compound, symmetry, case, theory, remark, volume [Å³/atom], experimental value
herzenbergite (tin(II) sulfide), -, -, PET-OMAD-S (machine-learned potential), doubtful: it relaxed to a cell whose proportions differ from the given one's by over 8%, 23.2, volume = 24.19 Å³/atom (diffraction)
BaIrSnO6, "P312, trigonal", -, mBEEF, not the ground state, 15.9, -
MgAlGaSnAs4, I-4, -, HISS, -, 24.8, -
ordered GaAs0.5Sb0.5, "P3m1, trigonal", -1.2% uniaxial strain along [11-20], HISS, -, 25.1, -